Calculated properties

CaF2 in P4/mmm | DFT-r2SCAN | theoretical minimum direct band gap 6.419 eV [experiment: CaF2 (Fm-3m): smallest direct gap = 12.1 eV (far-UV reflectance)]